DFT results

romarchite (tin monoxide), free-standing 2D crystal, 1 layer by PBE+D3(BJ) => cleavage energy 0.56 J/m²
hafnium tungsten vanadium carbide (HfWVC3) in P3m1, (11-20) surface, 4.7 Å film by GGA-PBEsol => work function 4.21 eV
MgZnSi2O6 in I222 by GGA-PBEsol => mean distance from Mg to its 4 nearest neighbours 1.933 Å
WMoS4 in Pmma, sheet, 2 layers by PBE0@PBE => calculated band gap 2.46 eV [lab value: WMoS4 (alloy, P63/mmc): band gap 2.2 eV (1 layer, 300 K, scanning tunnelling spectroscopy)]
sodium auride (NaAu) in Pm-3m by r²SCAN => density 8.817 g/cm³, mean distance to the nearest neighbour 2.997 Å, mean distance from Au to its 8 nearest neighbours 2.997 Å, mean distance from Na to its 8 nearest neighbours 2.997 Å
YCBr in C2/m by r2SCAN+rVV10 (remark: doubtful: it includes the strain energy of another functional's geometry) => formation energy -1.44 eV per atom
GeSi3O8 in P2/m, Ga substituting for Si (site 2 of 2), 1 in 12 by GGA-PBE => substitution energy 4.01 eV
ordered AlP0.4As0.6 in R3m by GGA-PBE => lowest optical phonon at the zone centre (negative if imaginary) 55.48 cm⁻¹